First-principles data

We ran RPBE on NaLi(N3)2 in C2/m (compare: mixture) and found that its V<sub>0</sub> (RPBE) is 14.47 Å³ per atom and its energy of formation E<sub>f</sub> at the RPBE level is 0.027 eV/atom. We ran DFT-PBE on orthorhombic CsCu<sub>2</sub>VS<sub>4</sub> in Ama2, #40 and found that its formation energy is -0.87 eV/atom. We ran r²SCAN+rVV10 on RbMo3Te3 in P63/m and found that its V/N is 27.6 Å³ per atom. In experiments on V2O3F (rutile, P42/mnm), the density is 4.57 g/cm³ (X-ray density, X-ray cell). When orthorhombic V<sub>2</sub>O<sub>3</sub>F in Amm2, #38 is calculated with PBE+U, the D<sub>calc</sub> is 4.27 g/cm^3. We ran DFT-PBE on Nb2FeP3 in R-3c and found that its D<sub>calc</sub> is 6.16 g/cm^3, its energy relative to competing phases is 281 meV atom⁻¹, its E<sub>coh</sub> per atom is 5.51 eV/atom and its total DOS at the Fermi energy is 0.78 per eV per atom. When cubic Ni<sub>2</sub>NbSn in Fm-3m, #225 is calculated with DFT (r2SCAN), the formation energy is -0.20 eV/atom. When hexagonal BaMnFe<sub>4</sub>O<sub>8</sub> in P-62m, #189 is calculated with r²SCAN+U, the V/N is 13.2 Å³ per atom. We ran DFT (r2SCAN) on hexagonal RbYTe<sub>2</sub> in P6<sub>3</sub>/mmc, #194 and found that its V/N is 37.6 Å³ per atom. We ran DFT (r2SCAN) on Li2Mn4CdP4 in P-4m2 and found that its net magnetic moment μ is 0.00 μB/atom. We ran hybrid DFT (HSE06) on tetragonal Cs<sub>2</sub>TlNbTe<sub>4</sub> in I-42d, #122 and found that its calculated E<sub>g</sub> is 2.28 eV. In the lab, NaBO2 (R-3c) shows a volume of 11.08 Å³/atom (diffraction). We ran DFT-PBE on cubic sodium metaborate in Pa-3, #205 and found that its V/N is 13.7 Å³ per atom. We ran r²SCAN+rVV10 on rhombohedral Tl<sub>3</sub>SbS<sub>3</sub> in R3m, #160 and found that its calculated minimum direct energy gap is 1.06 eV. When hexagonal LaPt<sub>2</sub>Al<sub>3</sub> in P6/mmm, #191 is calculated with DFT (LDA), the V/N is 17.9 Å³ per atom. We ran hybrid DFT (HSE06) on NaLi6NbO6 in R-3m and found that its calculated minimum direct energy gap is 5.36 eV. We ran r²SCAN+U+rVV10 on orthorhombic thallium cobalt trichloride in Pnma, #62 and found that its D<sub>calc</sub> is 5.35 g/cm^3 and its energy relative to competing phases is 23 meV atom⁻¹. Measurements on NiFeVO4 (spinel, Fd-3m) find a saturation moment per atom of 0.1 μB (0 K). We ran r²SCAN+U on orthorhombic NiFeVO<sub>4</sub> in Pnma, #62 and found that its site magnetic moment (max.) is 3.67 μ_B, its magnetisation μ<sub>0M</sub> is 0.00 T and its energy gain of the FM state over the most stable alternative spin configuration is -106 meV per magnetic atom. We ran DFT-PBE on K2Y2H7 in R-3m and found that its D<sub>calc</sub> is 2.57 g/cm^3, its E<sub>coh</sub> per atom is 2.77 eV/atom and its total DOS at the Fermi energy is 0.16 per eV per atom. We ran hybrid DFT (HSE06) on tetragonal HfWO<sub>5</sub> in P4/nmm, #129 and found that its net magnetic moment μ is 0.00 μB/atom. When tetragonal HfZr<sub>3</sub>O<sub>6</sub>Te<sub>2</sub> in P4mm, #99 is calculated with r²SCAN+rVV10, the net magnetic moment μ is 0.00 μB/atom. When CoNbBr6 in C2 is calculated with r²SCANh, the E<sub>g</sub> (r2SCANh) is 1.22 eV and the r²SCANh direct–fundamental gap difference is 0.04 eV. In experiments on Cu3FeS4 (idaite), the density is 4.2 g/cm³ (specific gravity). We ran DFT-PBE on Cu3FeS4 in P3m1 and found that its D<sub>calc</sub> is 4.49 g/cm^3, its energy relative to competing phases is 73 meV atom⁻¹, its E<sub>coh</sub> per atom is 3.70 eV/atom and its total DOS at the Fermi energy is 0.36 per eV per atom. We ran DFT (r2SCAN) on monoclinic Mo<sub>2</sub>AlSi<sub>3</sub> in C2, #5 and found that its B<sub>0</sub> is 201 GPa. When CdRh2SnSe4 in P2/m (no spin) is calculated with DFT (r2SCAN), the D<sub>calc</sub> is 7.62 g/cm^3, the E<sub>coh</sub> per atom is 3.50 eV/atom and the total DOS at the Fermi energy is 0.518 per eV per atom. We ran PBE0 on rhombohedral HeSiO<sub>2</sub> in R32, #155 and found that its calculated E<sub>g</sub> is 9.57 eV.